Simulation summary

## GdNiGa4Ge2 in R-3m
MACE-MPA-0 (machine-learned potential) results
volume per atom: 19.2 Å^3/atom

## ordered EuRhAl4Si0.5Ge1.5 in I4mm, under an applied pressure of 16 GPa
MACE-MPA-0 (machine-learned potential) results
volume per atom: 16.2 Å^3/atom

## Pd2Cd in C2/m, same cell size and shape as Pd2In
DFT-PBEsol results
compression modulus: 138 GPa

## Zr3Ti3N in P1, at 3 GPa
MACE-MPA-0 (machine-learned potential) results
volume per atom: 17.7 Å^3/atom

## ordered Sn0.75Ge0.25Te in Fmmm
WC results
calculated electronic band gap: 0.00 eV

## Ti3Cu in Pm-3m
optB88-vdW results
volume per atom: 15.5 Å^3/atom
experiment: Ti3Cu (P4/mmm): volume 15.53 Å³/atom (diffraction)

## Ir3Rh3Pt2Al8 in Fmm2, ordered, space group Fmm2, 43% unlike pairs
rev-vdW-DF2 results
remark: doubtful: it includes the strain energy of another functional's geometry
ΔE_f: -0.94 eV per atom

## RuZr5N5 in C2/m, +3% axial strain in the [100] direction
DFT-r2SCAN results
longest Ru bond length in the first coordination shell: 2.337 Å
average transverse strain: -1.043 %

## TiGeSeTe3 in Cmc21
HSE06+D3(BJ) results
calculated electronic band gap: 0.90 eV

## In3AlO6 in Cmc21
DFT-PBEsol results
remark: doubtful
orientationally averaged effective hole mass (harmonic average): 1.760 m0

## Ca4Bi2O in I4/mmm, +1.5% uniaxial strain along [100], other dimensions held
WC results
orientationally averaged effective hole mass (harmonic average): 0.170 m0
strain-induced change in total energy: 1.827 meV per atom
applied uniaxial stress (σ > 0 for tension): 1.473 GPa

## Cd2Al2Te4Se in P-3m1
MS-PBEl results
remark: doubtful: it includes the strain energy of another functional's geometry
ΔE_f: -0.38 eV per atom